{"compound": "pyrite-type CdSe2", "system": "temperature: 300, bands: hse06, doping: 19", "method": "r2SCAN's bands fitted to HSE06's (with spin-orbit coupling)", "signed HSE06+SOC energy gap of the underlying bands (negative = overlap) [eV]": 1.47}
{"compound": "BaSr3Ti4O12", "space_group": "I4mm, no. 107", "system": "(211) surface", "method": "r2SCAN meta-GGA", "γ_surf [J m⁻²]": 1.16}
{"compound": "Sc2GeAs", "space_group": "Cmcm, no. 63", "method": "r2SCAN+rVV10", "compression modulus [GPa]": 94}
{"compound": "HfMoGe", "space_group": "Pnma, no. 62", "system": "(112) surface", "method": "r2SCAN+rVV10", "γ_surf [J m⁻²]": 2.44}
{"compound": "Mg6TiO8", "space_group": "Fm-3m, no. 225", "method": "r2SCAN+rVV10", "volume per atom [Å³ per atom]": 9.9}
{"compound": "barium hexatitanate (BaTi6O13)", "space_group": "P-1, no. 2", "system": "(111) surface", "method": "r2SCAN meta-GGA", "γ_surf [J m⁻²]": 0.87}
{"compound": "Ag2HgSnSe2S2", "space_group": "C2, no. 5", "method": "HSE06 hybrid DFT", "calculated band gap E_g [eV]": 0.68}
{"compound": "calcium-ferrite-type CaCo2O4", "method": "r2SCAN+U", "volume per atom [Å³ per atom]": 9.3}
{"compound": "rutile manganese difluoride", "method": "r2SCAN meta-GGA", "compression modulus [GPa]": 97, "experimental value": "bulk modulus 88.3 GPa (single crystal, Voigt-Reuss-Hill average of measured single-crystal constants)"}
{"compound": "TlBrCl", "space_group": "Fmm2, no. 42", "method": "HSEsol", "E_form [eV atom⁻¹]": -0.78}
{"compound": "Sc2Zr", "space_group": "C2/m", "method": "r2SCAN meta-GGA", "E_p,mid/E_p,max of the three principal plasma energies": 0.82, "solar absorptance α_s (flat surface) [%]": 43, "light transmittance τ_v of a layer of thickness 10 nm under daylight illumination [%]": 20, "−ε′/ε″ (633 nm)": 0.00, "reflectance R at λ = 633 nm [%]": 56, "polarization-dependent reflectance difference (633 nm) [points]": 5}
{"compound": "AgGe2Te3", "space_group": "C2/m, no. 12", "method": "r2SCAN+rVV10", "E_form [eV atom⁻¹]": -0.01}
{"compound": "Sc5O7", "space_group": "C2/m", "method": "linear response in r2SCAN", "λ_e-ph": 0.301}
{"compound": "Ti4CuO2", "space_group": "Cmcm, no. 63", "method": "linear response in r2SCAN", "λ_e-ph": 0.61}
{"compound": "Zn2AsI", "space_group": "I-42d", "method": "r2SCAN meta-GGA", "compression modulus [GPa]": 40}
{"compound": "TiSBr", "space_group": "Pmmn, no. 59", "method": "r2SCAN+D4", "compression modulus [GPa]": 26}